Simulation summary

DFT-PBEsol gives hcp Ru a V/N of 13 Å3/atom. In experiments on it, the volume is 13.55 Å³/atom (diffraction). PW91 predicts that Zn2SnMg2O5 [R3m] has a V/N of 14 Å3/atom.